## rock-salt NaCl [Fm3̄m, no. 225], +2.4% biaxial strain in the (110) plane
MVS results
computed smallest direct gap: 6.484 eV
measured: unstrained NaCl (Fm-3m): band gap 8.5 eV

## TiSiC2 [R3m]
PET-OMat-S (machine-learned potential) results
volume: 11.9 Å3/atom

## ZnSi [R3̄m, no. 166]
WC results
density of states within about 0.2 eV of the Fermi energy: 0.372 states/eV per atom

## TaW3 [P4/mmm]
RPA@r2SCAN results
E_f: -0.08 eV/atom

## Sc2O [P63mc], on the lattice of Sc2N
r²SCAN results
density of states within about 0.2 eV of the Fermi energy: 0.879 states/eV per atom
intraband plasma frequency ωp (isotropic average): 2.645 eV
ab-plane unscreened plasma frequency: 2.700 eV
Drude ħω_p (c-axis component): 2.530 eV
product of resistivity and electron mean free path, averaged over directions: 14.98 10⁻¹⁶ Ω m²
basal-plane resistivity scaling figure of merit (ρ0λ): 14.58 10⁻¹⁶ Ω m²

## YCuSe2 [C2/m]
r²SCAN results
calculated density: 5.555 g/cm3
average nearest-neighbor distance: 2.554 Å
unit-cell parameter a: 14.56 Å
lattice constant b: 4.071 Å
unit cell dimension c: 7.089 Å
angle between the a and c axes of the conventional cell: 118.0 degrees
measured: YCuSe2 (trigonal, P-3): density 5.57 g/cm³ (X-ray)

## V₂Pt₃Zn [P4/mmm, no. 123]
HSE06 results
frequency of the lowest Γ-point optical mode (negative values denote imaginary frequencies): 68.09 cm⁻¹

## PtNiTe₄ [C2/m, no. 12]
revTPSS results
density of states within about 0.2 eV of the Fermi energy: 0.497 states/eV per atom

## ordered Na₀.₅Li₀.₅BeP [P3̄m1, no. 164]
HSE06 results
computed band-gap energy: 2.26 eV

## PtPdCo₃Ni [R3m, no. 160]
r²SCAN results
computed band-gap energy: 0.00 eV

## NaAu₂AlF₆ [R3̄, no. 148]
r2SCAN+rVV10 results
volume: 12.5 Å3/atom

## Li₄AuNI₂ [Immm, no. 71]
r²SCAN results
frequency of the lowest Γ-point optical mode (negative values denote imaginary frequencies): -138.4 cm⁻¹

## NiCoS2 [P-4m2]
HSE06 results
density of states within about 0.4 eV of the Fermi energy: 0.203 states/eV per atom
spin polarization around the Fermi energy: -57.61 %
maximum spin magnetic moment on a single atom: 2.426 μ_B

## MgTiRuIr [F4̄3m, no. 216], -2% biaxial strain in the (111) plane
HSE06 results
remark: without LO-TO splitting
ω_max(Γ): 373 cm⁻¹

## BaAgAsO4 [Cmcm]
r2SCAN+D3(BJ)-ATM results
E_f: -1.78 eV/atom

## GaAl2N3 [Imm2], at 3 GPa
r²SCAN results
remark: without LO-TO splitting
ω_max(Γ): 749 cm⁻¹

## CsCdYF₆ [P312, no. 149]
HSE06 results
E_f: -3.32 eV/atom

## GaAl₃N₃P [Amm2, no. 38], at 1.5 GPa
HSE06 results
computed band-gap energy: 0.40 eV

## HfO2 [P42/nmc], +2.4% biaxial strain in the (100) plane
revTPSS results
volume: 11.3 Å3/atom
measured: unstrained HfO2 (P21/c): volume 11.53 Å³/atom (diffraction)

## SrCuPb [I4₁md, no. 109]
MS0 results
E_f: -0.35 eV/atom

## ZrNi2Si2 [I4/mmm]
MS1 results
volume: 13.5 Å3/atom
measured: volume 13.61 Å³/atom (diffraction)

## Pt₂NiAl₃ [R3m, no. 160], +1% biaxial strain in the (11-20) plane, other dimensions held
PBEsol results
density of states within about 0.2 eV of the Fermi energy: 0.476 states/eV per atom
strain energy per atom: 3.106 meV/atom
direction-averaged in-plane stress σip (positive for tension): 2.971 GPa

## GaB₂P₃ [P3m1, no. 156], +0.8% biaxial strain in the (0001) plane
PBEsol results
frequency of the lowest Γ-point optical mode (negative values denote imaginary frequencies): 103.5 cm⁻¹

## GeF₄ [I4̄3m, no. 217]
HSE06+D3 results
volume: 16.4 Å3/atom
measured: volume 16.50 Å³/atom (diffraction)